Computed values

formula	symmetry	case	theory	remark	result	lab value
TaW$_5$Mo$_4$	No. 123	ε$_{biax}$ = +1.5% in the (001) plane	PBEsol	-	total energy per atom referenced to zero strain 11.04 meV per atom; mean in-plane stress (negative in compression) 7.641 GPa	-
ScZr2As	Cmcm	-	HSE06	-	formation energy from the elements -0.83 eV/atom	-
Ir$_2$AgCu$_3$Al$_2$	No. 160	-	r²SCAN	-	average volume per atom 13.3 Å^3/atom	-
Bi$_2$YInO$_6$	No. 7	ε$_{biax}$ = -1.2% in the (001) plane	PBEsol	-	average volume per atom 14.4 Å^3/atom	-
Ta2MnNi	P4/mmm	-	PET-OMat-S (machine-learned potential)	without LO-TO splitting	highest optical phonon frequency at Γ 238 1/cm	-
SnHgSe$_2$	No. 123	-	PET-OMAD-S (machine-learned potential)	-	bulk modulus K 63 GPa	-
Ag2CuAsO4	P1	-	r²SCAN	-	average volume per atom 13.5 Å^3/atom	-
In4SnS4	Pa-3	-	PBEsol	-	lowest zone-center optical phonon frequency (negative if imaginary) 37.53 1/cm	-
ordered Ga$_{0.5}$Al$_{0.5}$N	No. 8	-	MACE-MPA-0 (machine-learned potential)	-	average volume per atom 11.2 Å^3/atom	-
SbAs5S3Se6	Cm	+1.5% uniaxial strain along [100]	r2SCAN+D3(BJ)	-	longest S bond length in the first coordination shell 3.071 Å; ⟨ε$_⊥$⟩ 0.051 %	-
TiNiPb	No. 216	keeping the TiPtPb lattice	r²SCAN	-	Hill shear modulus 39.72 GPa; polycrystalline Young's modulus (Hill) 97.32 GPa; second-order elastic constant C$_{11}$ 116.4 GPa; second-order elastic constant C$_{12}$ 30.31 GPa; second-order elastic constant C$_{44}$ 37.66 GPa	-
Sc$_4$C$_3$	No. 220	ε$_{biax}$ = -2.4% in the (110) plane	HSE06	-	average volume per atom 12.9 Å^3/atom	-
Sr$_3$HfMn$_2$O$_9$	No. 164	-	TASK	-	magnetic moment 0.00 μB per atom	-
BaZnBiSb	No. 139	-	HSE06	-	formation energy from the elements -0.70 eV/atom	-
Sn$_3$Ge$_3$Se$_5$Te	No. 99	ε$_{biax}$ = -1.6% in the (001) plane	r²SCAN	-	total energy per atom referenced to zero strain 6.503 meV per atom; mean in-plane stress (negative in compression) -2.482 GPa	-
AsSeBr	No. 186	-	r2SCAN+D3(BJ)	-	second-order elastic constant C$_{13}$ 10.56 GPa; second-order elastic constant C$_{33}$ 32.39 GPa; second-order elastic constant C$_{44}$ 9.09 GPa; Poisson's ratio (Voigt–Reuss–Hill average) 0.262	-
LuInPbCl$_6$	No. 149	-	r²SCAN	-	average volume per atom 32.8 Å^3/atom	-
Y$_2$AgCd	No. 123	ε$_{biax}$ = +1.2% in the (001) plane	PBEsol	-	density of states N(E) averaged over approximately E$_F$ ± 0.2 eV 0.973 states/eV per atom; Fermi-surface average of v$_F$ 2.825 10⁵ m/s; mean in-plane stress (negative in compression) 0.938 GPa	-
Sn5C4O	Immm	+1.5% biaxial strain in the (001) plane	HSE06	-	density of states N(E) averaged over approximately E$_F$ ± 0.2 eV 0.128 states/eV per atom; total energy per atom referenced to zero strain 6.484 meV per atom; mean in-plane stress (negative in compression) 4.912 GPa	-
UNI	P4/nmm	-	r2SCAN+D3(BJ)	-	average volume per atom 24.1 Å^3/atom	volume = 24.43 Å³/atom (diffraction)
Y$_2$ZrCu$_6$	No. 191	-	r²SCAN	-	formation energy from the elements -0.17 eV/atom	-
Zn2AuGaSe4	I-42m	-	PBEsol	-	average volume per atom 23.3 Å^3/atom	-
TiWCSi	R3m	-	PBEsol	-	average volume per atom 12.8 Å^3/atom	-
orthorhombic zinc silicon nitride	No. 33	applied [001]–[100] shear of +1.5%	MS-B86bl	-	directional harmonic mean hole mass ⟨1/m$_h$*⟩⁻¹ 1.129 mₑ	-